Computed values

[DFT (r2SCAN)] Heusler CrFe2Ga (space group Fm-3m) (remark: doubtful): density of states within about 0.2 eV of the Fermi level = 1.267 states/eV per atom, mean Fermi velocity = 2.091 10⁵ m/s, spin polarisation near the Fermi level = -20.00 %
[PET-OMAD-S (machine-learned potential)] Ga₅N₂P₃ (space group Imm2): formation energy = -0.32 eV/atom
[rev-vdW-DF2] Cu₂TeBr₆ (space group R3̄), -2.4% uniaxial strain parallel to [11̄00]: computed band gap = 0.96 eV
[rev-vdW-DF2] ZrSn3S4Se4 (space group P3m1) (remark: doubtful): hole mass (harmonic mean over directions) = 0.514 m_e
[DFT (PBEsol)] ordered Sn₁.₅Si₁.₅N₄ (space group R3̄m): computed band gap = 1.36 eV
[DFT (r2SCAN)] T′-phase La₂CuO₄, (100) biaxial strain, ε = -2.25%: volume = 14.0 Å³/atom [experimental value: unstrained La2CuO4 (Cmce): volume 13.58 Å³/atom (diffraction)]
[hybrid DFT (HSE06)] TiRuRhMg (space group F4̄3m), at the lattice parameters of TiRuRhIn: computed band gap = 0.00 eV
[DFT (PBEsol)] CaPdH₆ (space group R3̄m): lowest optical phonon at the zone centre (negative if imaginary) = 108.7 cm⁻¹, mean electronic relative permittivity = 7.077, long-wavelength refractive index (mean over directions) = 2.660, birefringence (extraordinary less ordinary index) = 0.126
[DFT (r2SCAN)] In4AlN5 (space group R3m), -4.5% uniaxial strain along [1-100], other dimensions held: lowest optical phonon at the zone centre (negative if imaginary) = 50.81 cm⁻¹
[M08-SO] Zn5Se3Te2 (space group Imm2): computed band gap = 3.48 eV
[DFT (PBEsol)] Cu2GaBS4 (space group I-4): volume = 16.0 Å³/atom
[DFT (LDA)] Ti₇Ir (space group Pm3̄): density of states within about 0.2 eV of the Fermi level = 1.653 states/eV per atom
[hybrid DFT (HSE06)] V₃IrGeSi₃ (space group R3), at the lattice parameters of Co₃IrGeSi₃: computed band gap = 0.00 eV
[DFT (r2SCAN)] IrCo₄ (space group R3̄m): lowest optical phonon at the zone centre (negative if imaginary) = 74.90 cm⁻¹
[DFT (PBEsol)] MgYAuAg (space group F4̄3m): density of states within about 0.2 eV of the Fermi level = 0.627 states/eV per atom, mean Fermi velocity = 5.886 10⁵ m/s, shear modulus (Hill average) = 20.92 GPa, Young's modulus (Hill average) = 58.01 GPa, elastic constant C11 = 109.7 GPa, elastic constant C12 = 73.10 GPa
[DFT (r2SCAN)] brownmillerite Sr₂In₂O₅, -0.8% uniaxial strain parallel to [100]: energy relative to the unstrained cell = 0.321 meV/atom, uniaxial stress, positive in tension = -0.831 GPa
[rVV10] PtNiSe₄ (space group P2/m): lowest optical phonon at the zone centre (negative if imaginary) = 97.18 cm⁻¹
[HSE06+BSE] YLuO₃ (space group Pnma), +4.5% (001) biaxial strain, out-of-plane dimension fixed: refractive index at 589 nm with excitons = 2.092
[SevenNet-0 (machine-learned potential)] Na2LiO9 (space group Imm2) (remark: doubtful: it relaxed to a cell whose proportions differ from the given one's by over 8%): elastic Debye temperature = 246.0 K
[N12-SX] ordered SrGe₂Sb₁.₅As₀.₅ (space group Cm), at the lattice parameters of Sr₂Sn₄Sb₃As: computed band gap = 0.23 eV
[HSE03] NbRu₂Pt (space group C2/m): density of states within about 0.4 eV of the Fermi level = 0.517 states/eV per atom
[PET-OMAD-S (machine-learned potential)] InGa₃Al₂N₆ (space group Cm): shear modulus (Hill average) = 88.48 GPa, Young's modulus (Hill average) = 227.1 GPa, Poisson's ratio (Hill average) = 0.283, Vickers hardness (empirical estimate) = 13.36 GPa, longitudinal speed of sound in a polycrystal = 7.327 km/s, transverse speed of sound in a polycrystal = 4.028 km/s
[optB88-vdW] Ba₂MgH₆ (space group Fm3̄m): computed smallest direct gap = 2.500 eV
[PBEsol+SOC] Ca2MoInN (space group P4/mmm): magnetic moment = 0.23 μB/atom
[hybrid DFT (HSE06)] Ba₂SrCu₃O₆ (space group C2/m), (100) biaxial strain, ε = +1.6%: volume = 14.8 Å³/atom
[DFT (r2SCAN)] ordered Ga₀.₅Al₀.₅N (space group R3m), (101̄0) biaxial strain, ε = +1% (remark: without LO-TO splitting): highest zone-center phonon = 785 cm-1
[hybrid DFT (HSE06)] Al3GaN4 (space group Amm2): highest zone-centre vibration of the computed cell = 817.3 cm⁻¹, energy of mixing from GaN and AlN in the P42/mnm structure = 5.427 meV/atom
[r2SCAN+rVV10] CaTlSCl (space group R3m): volume = 27.5 Å³/atom
[hybrid DFT (HSE06)] AuAl₄Si (space group P4/mmm): density of states within about 0.2 eV of the Fermi level = 0.255 states/eV per atom
[BLYP] NiPt3 (space group Pmmm) (remark: doubtful: it includes the strain energy of another functional's geometry): formation energy = 0.03 eV/atom
[DFT (r2SCAN)] MnAu₅ (space group P6̄2m), under 6 GPa: density of states within about 0.2 eV of the Fermi level = 0.336 states/eV per atom, spin polarisation near the Fermi level = -21.41 %, largest spin moment on one atom = 4.371 μB
[DFT (r2SCAN)] ordered In₀.₇₅Al₀.₂₅P₀.₂₅As₀.₇₅ (space group Pmm2), under 1 GPa: computed band gap = 0.84 eV